First-principles data

formula & space group & case & theory & remark & result & lab value \\
\hline
Ba2ZrTiO6 & Fm-3m & - & DFT-PBE & - & energy relative to the P4mm structure 3.51 meV/atom & - \\
HfVN$_{2}$ & P$\bar{6}$m2 & +2.4% biaxial strain parallel to (0001) & DFT-PBEsol & - & volume 10 Å³ per atom & - \\
NbMoRu6 & P-6m2 & - & MACE-MPA-0 (machine-learned potential) & - & lowest optical phonon at the zone centre (negative if imaginary) 93.83 cm⁻¹ & - \\
titanium orthosilicate (TiSiO$_{4}$) & Cmmm & +0.8% biaxial strain parallel to (010) & PET-OMat-S (machine-learned potential) & - & lowest optical phonon at the zone centre (negative if imaginary) -40.09 cm⁻¹ & - \\
Zr$_{2}$TiSnS$_{8}$ & C2/m & +0.8% biaxial strain parallel to (100) & PET-MAD-S 1.6 (machine-learned potential) & - & energy relative to the unstrained cell 0.655 meV/atom; mean in-plane stress, positive in tension 0.577 GPa & - \\
Fe7Pt & Cmmm & - & MACE-MPA-0 (machine-learned potential) & - & shear modulus (Hill average) 79.20 GPa; Young's modulus (Hill average) 209.9 GPa; Poisson's ratio (Hill average) 0.325; longitudinal speed of sound in a polycrystal 5.617 km/s; transverse speed of sound in a polycrystal 2.858 km/s; elastic Debye temperature 410.4 K & - \\
tin telluride (SnTe) & - & 2D sheet, uniaxially strained in-plane by +0.75%, normal to a shortest lattice vector & HSE06@PBE & doubtful: the k-points may have missed a band edge, or a crossing of bands & electron affinity 3.2 eV & - \\
FeNiGeO4 & Pnma & - & PBE+U & - & lattice constant a 10.62 Å; lattice constant b 6.157 Å; lattice constant c 4.948 Å & - \\
C16 Zr$_{2}$Ni & - & -0.8% biaxial strain parallel to (001) & MACE-MPA-0 (machine-learned potential) & - & volume 19 Å³ per atom & unstrained Zr2Ni (I4/mcm): volume 18.47 Å³/atom (diffraction) \\
cobalt (Co) & Fd$\bar{3}$m & - & DFT-PBE & - & density 8.543 g/cm³; mean distance to the nearest neighbour 2.431 Å; lattice constant a 6.502 Å; shortest distance from Co to another atom 2.299 Å & Co (α, hcp, P63/mmc): density 8.9 g/cm³ (293 K) \\
FeRu & Pm-3m & +1% biaxial strain in the (001) plane & DFT-PBEsol & - & theoretical band gap 0.0 eV & - \\
TaRu$_{3}$ & Pm$\bar{3}$m & - & DFT-PBE & - & density 13.59 g/cm³; mean distance to the nearest neighbour 2.756 Å; lattice constant a 3.897 Å; mean distance from the Ru site to its 12 nearest neighbours 2.756 Å & - \\
Al$_{2}$B$_{4}$N$_{5}$As & Amm2 & - & PBE+D3(BJ) & - & hole mass (harmonic mean over directions) 0.615 m_e & - \\
yttrium nitride (YN) & Fm$\bar{3}$m & lattice parameters set to ScN values & DFT-PBE & - & bulk modulus 402 GPa & - \\
Fe$_{2}$OS & P$\bar{6}$m2 & under 10 GPa pressure & DFT-PBEsol & - & net magnetic moment 0.7 μB per atom & - \\
AlB3N4 & R3m & at 4.5 GPa & PBE+D3(BJ) & - & theoretical band gap 2.9 eV & - \\
SrPb2TeO6 & Fm-3m & - & DFT-PBE & without LO-TO splitting & highest zone-center phonon frequency 748 cm⁻¹ & - \\
BaPd2P2 & P4/mmm & - & DFT-PBEsol & - & theoretical band gap 0.0 eV & - \\
ordered Ga$_{0.8}$Al$_{0.2}$P & Cm & - & WC & - & theoretical band gap 1.5 eV & - \\
In$_{2}$GaP$_{3}$ & Imm2 & - & SevenNet-0 (machine-learned potential) & without LO-TO splitting & highest zone-center phonon frequency 349 cm⁻¹ & - \\
tin dioxide (SnO$_{2}$) & P6$_{2}$22 & - & DFT-PBEsol & - & lowest optical phonon at the zone centre (negative if imaginary) -94.60 cm⁻¹; mean electronic relative permittivity 3.056 & SnO2 (P42/mnm): electronic permittivity 4.1 (approximate value) \\
NaAu$_{2}$ & Fd$\bar{3}$m & -1.5% biaxial strain parallel to (001) & PET-MAD-S 1.6 (machine-learned potential) & - & volume 20 Å³ per atom & unstrained NaAu2 (Fd-3m): volume 20.16 Å³/atom (diffraction) \\
Al2TeSe & R3m & - & PBE+D3(BJ) & - & density 3.951 g/cm³; mean distance to the nearest neighbour 2.549 Å; lattice constant a 3.902 Å; mean distance from the Al site to its 4 nearest neighbours 2.565 Å & - \\
Ba$_{2}$SrHf$_{3}$O$_{9}$ & Amm2 & lattice parameters set to Ba$_{2}$SrTi$_{3}$O$_{9}$ values & DFT-PBEsol & - & mean electron effective mass 0.41 electron masses & - \\
InGaO$_{3}$ & R$\bar{3}$ & ε$_{biax}$ = +1.6% in the (0001) plane, all other strains zero & HSE06@PBE & - & theoretical band gap 3.0 eV & unstrained InGaO3 (β-Ga2O3 type, C2/m): band gap 3.3 eV (approximate) \\
PbCd$_{4}$S$_{5}$ & C2/m & - & SevenNet-l3i5 (machine-learned potential) & - & bulk modulus 66 GPa & - \\
Ga4PAs3 & R3m & +1% biaxial strain in the (0001) plane, other dimensions held & DFT-PBE & - & theoretical band gap 0.3 eV & Ga4PAs3 (alloy, F-43m): band gap 1.72 eV (film, photoluminescence) \\
ordered Cd$_{0.375}$Mg$_{0.625}$ & Pmm2 & - & DFT-PBEsol & - & density 4.474 g/cm³; mean distance to the nearest neighbour 3.021 Å; lattice constant a 3.231 Å; lattice constant b 9.743 Å; lattice constant c 5.409 Å; mean distance from the Mg site to its 12 nearest neighbours 3.118 Å & - \\
LiBiV$_{2}$O$_{7}$ & C2 & - & MACE-MPA-0 (machine-learned potential) & - & bulk modulus 37 GPa & - \\
TaMoO$_{4}$ & P$\bar{4}$2$_{1}$m & - & PET-OMat-S (machine-learned potential) & doubtful: it relaxed to a cell whose proportions differ from the given one's by over 8% & volume 12 Å³ per atom & - \\
ordered Sc$_{0.5}$Ga$_{0.5}$N & Fd$\bar{3}$m & - & AM05 & - & volume 10 Å³ per atom & - \\
SnSSe & - & 2D sheet, ε$_{biax}$ = +3% in plane & r2SCAN+D3(BJ) & - & hole mass (harmonic mean over directions) 0.587 m_e; energy relative to the unstrained cell 18.80 meV/atom; mean in-plane stress, positive in tension 2.439 N/m & - \\